First-principles data

Within PET-MAD-S 1.6 (machine-learned potential), K₂HgF₆ [Fm3̄m, no. 225] is found to have a V/N of 16.1 A^3/atom.

Mn₄GaTl [Cmmm, no. 65] was studied in DFT-r2SCAN, where its ρ equals 10.49 g/cm³, its mean nearest-neighbour (NN) spacing equals 2.445 Å, its lattice constant a equals 3.871 Å, its c lattice constant equals 3.868 Å and its mean distance d_avg of the 14 nearest atoms from the Tl site equals 2.830 Å.

Pb₂MgHgS₄ [Pmm2, no. 25] was studied in DFT-PBEsol, where its V/N equals 22.5 A^3/atom.

Within PET-OMAD-S (machine-learned potential), PtPd4Cu3 [Pmmm] is found to have a shear modulus (VRH average) of 55.09 GPa, a polycrystalline Young's modulus (Hill) of 150.5 GPa, a Hill-averaged Poisson ratio of 0.366, a polycrystalline longitudinal sound velocity of 4.568 km s⁻¹, a transverse elastic wave velocity in the polycrystal of 2.101 km s⁻¹ and a Debye temperature (elastic) of 296.0 K.

Pd₅Cu [P6̄2m, no. 189] was studied in DFT-HSE06, where its theoretical electronic band gap equals 0.00 eV.

Cd₃SnSSe₃ [Cm, no. 8] was studied in TM (remark: doubtful: it includes the strain energy of another functional's geometry), where its formation energy from the elements equals -0.52 eV atom⁻¹.

Rh₃Au₅ [I4̄m2, no. 119] was studied in DFT-r2SCAN, where its theoretical electronic band gap equals 0.00 eV.

Within DFT-HSE06, chalcopyrite CdSiAs2 [I-42d] is found to have a V/N of 23.9 A^3/atom.

Within DFT-PBEsol, Na2PdNiH6 [P-3m1] is found to have an elastic stiffness c33 of 238.7 GPa and an elastic stiffness c44 of 5.41 GPa.

Experiment gives unstrained CdSnAs2 (chalcopyrite, I-42d) a band gap of 0.26 eV. chalcopyrite CdSnAs₂ ((110) plane strained biaxially by +0.75%) was studied in DFT-HSE06, where its theoretical electronic band gap equals 0.26 eV.

Within DFT-PBEsol, SmSnO [P4/nmm, no. 129] (in the unit cell of LuSnO) is found to have a transverse elastic wave velocity in the polycrystal of 2.096 km s⁻¹ and a Debye temperature (elastic) of 263.6 K.

Within DFT-r2SCAN, Ir₇Sn [Fm3̄m, no. 225] (uniaxial [110] strain of +0.8%) is found to have a V/N of 14.9 A^3/atom.

BiTeF [P3m1, no. 156] was studied in r2SCAN+D3(BJ), where its formation energy from the elements equals -1.24 eV atom⁻¹.

Within DFT-PBEsol, Nb4MoGe3 [I4/mcm] is found to have a lowest optical phonon frequency at Γ (imaginary shown as negative) of 94.91 cm^-1.

AlNiO₃ [R3c, no. 161] was studied in MACE-MPA-0 (machine-learned potential), where its bulk modulus K equals 181 GPa.

When CdIn2S4 (Fd-3m) is measured, the volume is 22.48 Å³/atom (diffraction). Within HSE06+D3, CdIn₂S₄ [R3̄m, no. 166] is found to have a V/N of 21.9 A^3/atom.

Within TASK, BaAl₂Ga₂O₇ [P6₃/m, no. 176] (at p = 1.5 GPa) is found to have a theoretical minimum direct band gap of 6.491 eV.

Within DFT-r2SCAN, Ni₈Cd [I4/mmm, no. 139] is found to have a N(E) within ~0.2 eV of E_F of 1.283 states/eV per atom, a spin polarization near the Fermi level of -75.13 %, a shear modulus (VRH average) of 81.81 GPa, a polycrystalline Young's modulus (Hill) of 214.1 GPa, an elastic stiffness c11 of 303.4 GPa and an elastic stiffness c12 of 98.92 GPa.

Within SevenNet-0 (machine-learned potential), FeNi₅ [P6̄2m, no. 189] (remark: without LO-TO splitting) is found to have a maximum zone-center phonon frequency (no LO-TO splitting) of 311 cm^-1.

NiRu₇ [Fm3̄m, no. 225] was studied in vdW-DF, where its N(E) within ~0.2 eV of E_F equals 0.959 states/eV per atom.

Within DFT (LDA), Fe₅Al₃ [Cmmm, no. 65] (uniaxial [001] strain of -1.5%) is found to have a N(E) within ~0.2 eV of E_F of 0.907 states/eV per atom, a spin polarization near the Fermi level of -31.50 %, a largest atomic spin magnetic moment of 1.926 Bohr magnetons, an E(ε) − E(0) of 2.594 meV/atom and a uniaxial stress (+ tensile, − compressive) of -5.305 GPa.

Within r2SCAN+SOC, PbCd2SeTe2 [P3m1] (at 1 GPa) is found to have a directionally averaged hole effective mass (harmonic mean) of 0.287 m_0.

Mg2SnHgSe4 [C2/m] was studied in PET-OMat-S+D3(BJ) (machine-learned potential), where its lowest optical phonon frequency at Γ (imaginary shown as negative) equals 43.67 cm^-1.

Within BLYP, Ni₄AuAl₃ [P4/mmm, no. 123] is found to have a N(E) within ~0.2 eV of E_F of 0.527 states/eV per atom.

Within r2SCAN+D3(BJ), GaAlNBi [Pmn2₁, no. 31] ((010) plane strained biaxially by +1.2%) is found to have a N(E) within ~0.2 eV of E_F of 0.290 states/eV per atom, an E(ε) − E(0) of 2.865 meV/atom and a direction-averaged in-plane stress σ_ip (positive for tension) of 1.950 GPa.

Within PET-OMat-S (machine-learned potential), CoPdSn₂ [P3̄m1, no. 164] is found to have a V/N of 18.9 A^3/atom.

Within optB88-vdW, ScCo₂Ga₄ [R3̄m, no. 166] (in the unit cell of ScIr₂Ga₄) is found to have a N(E) within ~0.2 eV of E_F of 0.719 states/eV per atom.

SiSe₂ [Ibam, no. 72] (at p = 6 GPa) was studied in TASK, where its strong optical absorption onset E_onset at 10 μm⁻¹ equals 3.981 eV, its power reflection coefficient at 589 nm equals 18.74 %, its refractive index at 589 nm equals 2.526, its k (589 nm) equals 0.000, its refractive index at 193 nm equals 2.996 and its k (193 nm) equals 1.531.

Within DFT-PBEsol, ScAuSnS3 [Cmcm] is found to have a formation energy from the elements of -0.98 eV atom⁻¹.

Within DFT-HSE06, a sheet of ScAlCl6 (+0.75% biaxial strain in its plane) is found to have a theoretical electronic band gap of 5.37 eV.

Y₃Sb₂Bi [P3̄m1, no. 164] was studied in DFT-PBEsol, where its formation energy from the elements equals -1.12 eV atom⁻¹.

Within HSE06+D3(BJ), SnPt₃Te₈ [P3̄m1, no. 164] (remark: doubtful: it includes the strain energy of another functional's geometry) is found to have a formation energy from the elements of -0.41 eV atom⁻¹.